Simulation summary

Mg4PbP2As2 (space group P4/mmm, no. 123) | MACE-MPA-0 (machine-learned potential) | mean atomic volume: 24.5 Å³ per atom
Mo3CoPt2Si3 (space group P3m1, no. 156) | PBE | mean atomic volume: 16.1 Å³ per atom
Sc2TaNbN4 (space group P3m1), P3m1 order with 30% unlike pairs | PBE | mean atomic volume: 11.0 Å³ per atom
rhombohedral graphite (C), +2% biaxial strain in the (0001) plane | GFN1-xTB (tight binding) | mean atomic volume: 8.9 Å³ per atom [experiment: unstrained C (R-3m): volume 8.74 Å³/atom (diffraction)]
Li2ZrWO6 (space group P4/m) | PBEsol | mean atomic volume: 11.6 Å³ per atom
Pb3TeO6 (space group Cmcm, no. 63) | rev-vdW-DF2 | mean atomic volume: 20.6 Å³ per atom
wurtzite CdTe (space group P63mc), -1.5% uniaxial strain along [0001] | MACE-MPA-0+D3(BJ) (machine-learned potential) | mean atomic volume: 34.9 Å³ per atom [experiment: unstrained CdTe (F-43m): volume 34.01 Å³/atom (diffraction)]
V3B4 (space group Immm), +1% biaxial strain in the (010) plane | PET-MAD-S 1.6 (machine-learned potential) | mean atomic volume: 8.6 Å³ per atom [experiment: unstrained V3B4 (Immm): volume 8.52 Å³/atom (diffraction)]
CdCl2-type CoCl2 (space group R-3m, no. 166) | rev-vdW-DF2 | mean atomic volume: 19.9 Å³ per atom [experiment: volume 21.09 Å³/atom (diffraction)]
1T-TiSe2 | LDA | mean atomic volume: 19.7 Å³ per atom [experiment: volume 21.60 Å³/atom (diffraction)]
YScFe4 (space group F-43m, no. 216), -0.5% biaxial strain in the (001) plane | PBEsol | mean atomic volume: 14.1 Å³ per atom
Se (space group C2/m, no. 12), at 1 GPa | PBE+D3 | mean atomic volume: 22.2 Å³ per atom [experiment: Se (P21/c) at ambient pressure: volume 30.28 Å³/atom (diffraction)]
GaAl2As3 (space group P3m1, no. 156) | WC | mean atomic volume: 23.0 Å³ per atom
tetragonal PbTiO3 (space group P4mm) | r2SCAN | mean atomic volume: 13.2 Å³ per atom [experiment: volume 12.67 Å³/atom (158 K, diffraction)]
8H-ZnS, +2.4% biaxial strain in the (0001) plane | Stillinger-Weber (force field) | mean atomic volume: 20.2 Å³ per atom [experiment: unstrained ZnS (8-layer polytype, P63mc): volume 19.71 Å³/atom (diffraction)]
BiF3 (space group P63/mmc) | PBE+D3(BJ) | mean atomic volume: 13.0 Å³ per atom [experiment: BiF3 (Fm-3m): volume 12.10 Å³/atom (295 K, diffraction)]